How well do first-principles methods describe Sm3Si2O8Cl (Pnma)?

Volume
- calculated, r²SCAN: 14.16 Å³/atom
- measured: 14.14 Å³/atom (diffraction)